When trigonal PbB2O3F2 (P31m, No. 157) is calculated with HSE, the theoretical Eg^dir is 7.03 eV.
We ran HSE on cubic trisodium bismuthide and found that its theoretical Eg^dir is 0.18 eV. In the lab, Na3Bi (monolayer (single triple layer), (001) oriented, P63/mmc) shows a band gap of 0.44 eV (monolayer, film, 5 K, scanning tunnelling spectroscopy).
We ran HSE on Rb2AgAsCl6 (Fm-3m) and found that its theoretical Eg^dir is 3.27 eV, its theoretical density is 3.35 g/cm³ and its energy relative to the most stable decomposition products is 18 meV/atom.
When tetragonal CsClF2 (P4/mmm, No. 123) is calculated with HSE, the theoretical Eg^dir is 4.96 eV.
We ran HSE on trigonal LaCuTe2 (P3m1, No. 156) and found that its theoretical Eg^dir is 1.85 eV.
We ran r²SCAN on orthorhombic Rb2BiH (Pnma, No. 62) and found that its theoretical Eg^dir is 1.02 eV.
We ran HSE on CaSn3F8 (Ia-3) and found that its theoretical Eg^dir is 4.67 eV and its bandgap calculated with spin–orbit coupling (SOC) is 4.65 eV.
When tetragonal CsSnIBr2 (P4/mbm, No. 127) is calculated with HSE, the theoretical Eg^dir is 0.83 eV. When CsSnIBr2 (alloy, Pm-3m) is measured, the band gap is 1.62 eV (diffuse reflectance).
When BaCaZnP2 (Cmc21) is calculated with HSE, the theoretical Eg^dir is 1.36 eV.
We ran HSE on orthorhombic RbNa2CuO2 (Pnnm, No. 58) and found that its theoretical Eg^dir is 3.35 eV.
When monoclinic Ca2MgGa2N4 (Cm, No. 8) is calculated with r²SCAN, the theoretical Eg^dir is 1.85 eV.
We ran HSE on alpha-zirconium(II) iodide (P2_1/m, No. 11) and found that its theoretical Eg^dir is 0.72 eV. As measured, ZrI2 (P21/m) has a band gap of 0.1 eV (α (β-MoTe2 type), approximate, electrical).